Computed values

With r2SCAN+rVV10, we obtain for lithium iron nitride (Li5Fe2N4) [I222] a volume of 9.5 Å³/atom.
With PBE, we obtain for intermetallic Ti3Al [I4/mmm] a volume of 16.8 Å³/atom. Experimentally, Ti3Al (P63/mmc) has a volume of 16.72 Å³/atom (300 K, diffraction).
With r2SCAN, we obtain for bismuth gallium oxide (BiGaO3) [Cm] a volume of 13.0 Å³/atom.
With r2SCAN, we obtain for lithium yttrium rhodium boride (LiYRh4B4) [F222] a volume of 13.8 Å³/atom.
Calculations on rubidium vanadium tungsten bromide (RbVWBr6) [P-6m2] with r2SCAN+U+rVV10 yield a volume of 33.6 Å³/atom.
Calculations on PtBrCl [P-1] with r2SCAN+rVV10 yield a volume of 25.1 Å³/atom.
Calculations on Sc2ZrAs2Se2 [C2/m] with r2SCAN+rVV10 yield a volume of 23.0 Å³/atom.
Calculations on intermetallic TbCuGa [Pnma] with PBE yield a volume of 19.3 Å³/atom.
With r2SCAN+U+rVV10, we obtain for MnSbF8 [C2/m] a volume of 12.7 Å³/atom.
Calculations on Ba2RhIrN2 [I4/mmm] with r2SCAN+rVV10 yield a volume of 21.1 Å³/atom.
Calculations on NiSbO4 [I41md] with r2SCAN+U yield a volume of 10.6 Å³/atom.
Calculations on BiGa(BO3)2 [R-3] with PBE yield a volume of 11.0 Å³/atom.
With r2SCAN, we obtain for potassium tantalum selenide (KTaSe3) [Pna21] a volume of 28.5 Å³/atom.
Calculations on KInTe2 [I4/mcm] with r2SCAN yield a volume of 41.7 Å³/atom.
With r2SCAN+rVV10, we obtain for β-Ag2Te [P21/c] (without spin polarization) a volume of 23.1 Å³/atom. As measured, Ag2Te (P21/c) has a volume of 22.61 Å³/atom (diffraction).
With r2SCAN+rVV10, we obtain for platinum indium selenide (PtIn2Se4) [C2/m] a volume of 26.0 Å³/atom.
Calculations on palladium chloride (PdCl2) [Pnnm] with PBE yield a volume of 32.2 Å³/atom.
With rev-vdW-DF2, we obtain for ReNCl2 [Imm2] a volume of 19.4 Å³/atom.
Calculations on Cs3CuF5 [C2/c] with r2SCAN yield a volume of 22.6 Å³/atom.
With r2SCAN+D4, we obtain for N2SeS2O2 [C2/c] a volume of 17.8 Å³/atom.
With r2SCAN, we obtain for MnH2 [I4/mmm] a volume of 6.2 Å³/atom.
With r2SCAN, we obtain for intermetallic PaAuZn [P63/mmc] a volume of 20.1 Å³/atom.
With r2SCAN+U, we obtain for FeZrCl6 [C2/c] a volume of 27.1 Å³/atom. Measurements on FeZrCl6 (P-31c) find a volume of 25.20 Å³/atom (diffraction).
With r2SCAN+rVV10, we obtain for CuSb2Xe4F20 [I-4] a volume of 17.6 Å³/atom.